DFT results

| compound | space group | system | functional | remark | result | measured |
|---|---|---|---|---|---|---|
| BaCa3Te4 | P4/mmm, tetragonal | - | CAM-B3LYP+SOC | - | cell volume per atom 36 Å^3/atom | - |
| LaNiZn | P4/nmm, tetragonal | with the lattice vectors of LaNiAl | HSE | - | electronic DOS in a window of about ±0.2 eV centered on the Fermi energy 0.920 states/eV per atom | - |
| Ni3In2Se2 | R-3m, rhombohedral | biaxial ε_∥ = -0.75%, (11-20) plane | r²SCAN | - | cell volume per atom 17 Å^3/atom | - |
| SrAsH | P21/m | -1.6% biaxial strain in the (010) plane | r²SCAN | - | cell volume per atom 22 Å^3/atom | - |
| NaTlInNbTe4 | I222, orthorhombic | - | TASK | doubtful | m_e* 0.91 m0 | - |
| CsMgAgS2 | Cmme, orthorhombic | biaxial ε_∥ = +3%, (010) plane | r2SCAN+D3(BJ)-ATM+SOC | - | cell volume per atom 28 Å^3/atom | - |
| SrMg2NSb | P4/mmm, tetragonal | - | GGA-PBEsol | - | cell volume per atom 20 Å^3/atom | - |
| Y4Lu2WO12 | P-1 | - | r²SCAN | - | highest Γ-point phonon frequency of the simulation cell 800.5 cm^-1; E_mix (ref. Y6WO12 and Lu6WO12, both R-3) 0.517 meV/atom | - |
| TaTe2 (tantalum ditelluride) | R3m, rhombohedral | - | r2SCAN+rVV10+SOC | - | calculated band gap E_g 0.0 eV | TaTe2 (C2/m): band gap 0 eV (metallic, no gap) |
| HfTiNi2W2 | Imm2, orthorhombic | - | MS1 | doubtful: the cell and its end members may not have kept one structure | E_mix (ref. HfTiNi4 and HfTiW4, both F-43m) 162.0 meV/atom | - |
| beta-tungsten | - | - | mBEEF | - | calculated band gap E_g 0.0 eV | band gap 0 eV (β, a metal, no gap) |
| ScGa3Al2 | P-3m1 | - | MACE-MPA-0 (machine-learned potential) | doubtful: it relaxed to a cell whose proportions differ from the given one's by over 8% | elastic tensor component C44 18.96 GPa; ν (Hill average) 0.383; isotropic aggregate V_P 4.366 km s⁻¹; shear sound speed (polycrystalline) 1.900 km s⁻¹; Debye temperature from elastic wave velocities 245.6 K | - |
| Ti2PdFeZn2In2 | P-4m2, tetragonal | - | DFT-LDA | - | total magnetic moment per atom 0.1 Bohr magnetons per atom | - |
| Sc2SiGeSe6 | R3 | -4.5% biaxial strain in the (0001) plane | r2SCAN+D3(BJ) | - | strain energy 41.21 meV/atom; mean biaxial stress (tension positive) -6.381 GPa | - |
| Ta2Si (ditantalum silicide) | P-3m1, trigonal | biaxial ε_∥ = -2%, (10-10) plane | r²SCAN | - | lattice parameter c 5.322 angstrom; ρ 12.44 g/cm³; ⟨d_NN⟩ 2.521 angstrom; minimum distance from Ta to its nearest neighbors 2.521 angstrom; longest Ta bond length in the first coordination shell 2.860 angstrom; out-of-plane strain normal to (10-10) 3.204 % | unstrained Ta2Si (I4/mcm): density 13.54 g/cm³ (X-ray) |
| Ta5Cu | C2/m, monoclinic | - | r2SCAN+rVV10 | - | cell volume per atom 17 Å^3/atom | - |
| brookite TiO2 | Pbca | +0.8% uniaxial strain along [001] | GGA-PBEsol | - | lowest zone-centre optic mode frequency (negative when imaginary) 118.9 cm^-1; relative permittivity ε_r (electronic contribution, averaged over directions) 7.051; zero-frequency electronic refractive index (directional average) 2.655 | unstrained TiO2 (brookite, Pbca): refractive index 2.6 (at 500 nm); unstrained TiO2 (rutile, P42/mnm): electronic permittivity 7 |
| Ag2Ni3Zn | P4/mmm | - | r²SCAN | - | heat of formation 0.1 eV per atom | - |
| ScTa2Ru3 | P4/mmm, tetragonal | - | GGA-PBEsol | without LO-TO splitting | ω_max(Γ) 272 cm^-1 | - |
| CaNiS2 | Cmcm, orthorhombic | - | r²SCAN | - | heat of formation -1.3 eV per atom | - |
| Na2Sn2O5 | C2/m | - | PBE0 | - | calculated minimum direct band gap 3.571 eV | - |
| Ti4GaC2S | P-6m2 | - | r2SCAN+rVV10 | - | electronic DOS in a window of about ±0.2 eV centered on the Fermi energy 0.274 states/eV per atom | - |
| GeTe (germanium telluride) | R-3m, rhombohedral | - | rVV10 | - | cell volume per atom 30 Å^3/atom | GeTe (Fm-3m): volume 26.81 Å³/atom (diffraction) |
| Y2ScInN4 | I4/mmm, tetragonal | under 9 GPa pressure | r²SCAN | - | lattice constant a 4.680 angstrom; lattice parameter c 9.393 angstrom; ρ 6.353 g/cm³; ⟨d_NN⟩ 2.295 angstrom; minimum distance from N to its nearest neighbors 2.217 angstrom; longest N bond length in the first coordination shell 2.480 angstrom | - |
| CoPt3O6 | Cmmm | at 8 GPa | r2SCAN+rVV10 | not the ground state | calculated band gap E_g 0.5 eV | - |
| Ag2Zn2AlGaTe6 | P1 | - | GGA-PBEsol | - | cell volume per atom 29 Å^3/atom | - |
| B2 ScRu | Pm-3m, cubic | - | PET-OMAD-S (machine-learned potential) | - | K_0 141 GPa | - |
| Rb4Li2BiSb | Amm2 | +1.5% uniaxial strain along [001] | GGA-PBEsol | - | lowest zone-centre optic mode frequency (negative when imaginary) 43.10 cm^-1 | - |
| CdHg4Te5 | Imm2 | - | GGA-PBEsol | - | Voigt–Reuss–Hill shear modulus 14.09 GPa; modulus of elasticity (Hill average) 37.99 GPa; ν (Hill average) 0.349; isotropic aggregate V_P 2.845 km s⁻¹; shear sound speed (polycrystalline) 1.372 km s⁻¹; Debye temperature from elastic wave velocities 141.1 K | Hg0.8Cd0.2Te (alloy, F-43m): Young's modulus 48.1 GPa (single crystal, (111) face, Bridgman-grown) |
| Ag7Sn | Fm-3m, cubic | - | rVV10 | - | heat of formation 0.0 eV per atom | - |
| LaRuBN | P4/nmm, tetragonal | - | MACE-MPA-0 (machine-learned potential) | - | lowest zone-centre optic mode frequency (negative when imaginary) 70.94 cm^-1 | - |
| Hg3Sb2BrCl | P1 | - | rVV10 | doubtful: the cell and its end members may not have kept one structure | E_mix (ref. Hg3Sb2Br2 and Hg3Sb2Cl2, both P-1) -1.370 meV/atom | - |